DFT results

## In8SSe3Te4, nanosheet, strained +1.5% along both in-plane axes
PBE0@PBE results
calculated direct band gap: 2.454 eV

## cubic strontium titanate [Pm-3m], -1.5% [001] uniaxial strain
rigid-ion Morse (force field) results
lowest ω_opt(Γ) (< 0 if imaginary): 170.6 cm^-1

## Au2FeNi [P4/mmm]
EAM (force field) results
remark: not the ground state
average volume per atom: 14.1 Å^3/atom

## CdHgTe2 [P3m1], under 4 GPa pressure
PW91 results
remark: without LO-TO splitting
highest-frequency Γ mode without LO–TO splitting: 163 cm^-1

## AlLa2O6Ru [P4/mmm], under 5 GPa pressure
GGA-PBEsol results
near-Fermi-level density of states (DOS, window half-width ≈ 0.2 eV): 0.346 states/eV per atom
electron spin polarization in an energy window around EF: -9.95 %
largest local magnetic moment (spin contribution): 0.199 Bohr magnetons

## AgLu2Tl [Fm-3m], under 3 GPa pressure
optB88-vdW results
near-Fermi-level density of states (DOS, window half-width ≈ 0.2 eV): 0.737 states/eV per atom
mean carrier speed at the Fermi energy: 2.724 10⁵ m/s

## B12C2Ge [Cm], -2.4% [001] uniaxial strain
HSE06@PBE results
calculated direct band gap: 3.614 eV

## Al2CNTi4 [P-3m1], ε_biax = -0.5% in the (0001) plane
GGA-PBEsol results
a-axis length: 2.989 Å
c-axis lattice parameter: 13.60 Å
crystallographic density Dx: 4.285 g/cm^3
mean nearest-neighbour distance: 2.260 Å
d_min(C–first shell): 2.076 Å
longest C–X distance (X = first-shell neighbor): 2.076 Å
measured: unstrained Ti2AlC0.5N0.5 (alloy, hexagonal, P63/mmc): density 4.2 g/cm³ (polycrystal, experimental density)

## rutile-type ZrO2 [P42/mnm]
GGA-PBEsol results
remark: doubtful
electron effective mass m*: 0.79 m_e

## alumina [R3m], -1.2% [0001] uniaxial strain
rigid-ion Morse (force field) results
average volume per atom: 8.7 Å^3/atom
measured: unstrained Al2O3 (R-3c): volume 8.50 Å³/atom (diffraction)

## HfNbSi4Ti2 [Pmmm], under 2.5 GPa pressure
GGA-PBEsol results
near-Fermi-level density of states (DOS, window half-width ≈ 0.2 eV): 0.551 states/eV per atom

## As2BeLa2Te [P-6m2]
GGA-PBEsol results
formation enthalpy: -0.83 eV/atom

## ScGaN2 [P3m1]
GGA-PBEsol results
lowest ω_opt(Γ) (< 0 if imaginary): 93.47 cm^-1
average high-frequency dielectric constant: 6.511
zero-frequency electronic refractive index (directional average): 2.552
birefringence Δn (ne − no): -0.005

## BiGa2LaO6 [I-42m]
GGA-PBEsol results
average volume per atom: 11.6 Å^3/atom

## Hf3S5Te, nanosheet, strained +1.5% along both in-plane axes
r²SCAN results
calculated direct band gap: 1.840 eV

## β-tridymite silica [P63/mmc], ε_biax = +1.6% in the (10-10) plane
PET-MAD-S 1.6 (machine-learned potential) results
strain energy: 6.167 meV atom⁻¹
average in-plane normal stress (+ tensile, − compressive): 3.653 GPa

## arsenic pentoxide [Fdd2], ε_biax = -1.2% in the (100) plane
GGA-PBEsol results
strain energy: 0.930 meV atom⁻¹
average in-plane normal stress (+ tensile, − compressive): -0.561 GPa

## 2H-silver, ε_biax = +2.4% in the (10-10) plane
optB88-vdW results
lowest ω_opt(Γ) (< 0 if imaginary): 45.98 cm^-1

## dipotassium sodium hexafluoroaluminate [Fm-3m]
GGA-PBEsol results
calculated direct band gap: 7.032 eV

## C4Hf5N [R-3m], ε_biax = +1.2% in the (0001) plane
MACE-MPA-0 (machine-learned potential) results
strain energy: 6.744 meV atom⁻¹
average in-plane normal stress (+ tensile, − compressive): 7.098 GPa

## CSW [C2/m]
r²SCAN results
near-Fermi-level density of states (DOS, window half-width ≈ 0.2 eV): 0.380 states/eV per atom

## BaMnSb2 [I4/mmm]
AM05 results
largest local magnetic moment (spin contribution): 4.073 Bohr magnetons
measured: ordered moment 3.95 μB (for Mn, at 4 K, by neutron diffraction, on a single crystal)

## cubic strontium hafnate [Pm-3m], under 2 GPa pressure
GGA-PBE results
a-axis length: 4.122 Å
crystallographic density Dx: 7.447 g/cm^3
mean nearest-neighbour distance: 2.232 Å
d_min(Hf–first shell): 2.061 Å
longest Hf–X distance (X = first-shell neighbor): 2.061 Å
volume change: -1.188 %
measured: SrHfO3 (perovskite) at ambient pressure: density 7.74 g/cm³ (from unit-cell volume); SrHfO3 (perovskite, Pm-3m) at ambient pressure: a = 4.08 Å (cubic perovskite cell)

## CoI2 [P-3m1]
rev-vdW-DF2 results
c12: 35.30 GPa
c13: 14.51 GPa
c33: 25.78 GPa
c44: 6.90 GPa
largest local magnetic moment (spin contribution): 0.909 Bohr magnetons
ν_VRH: 0.302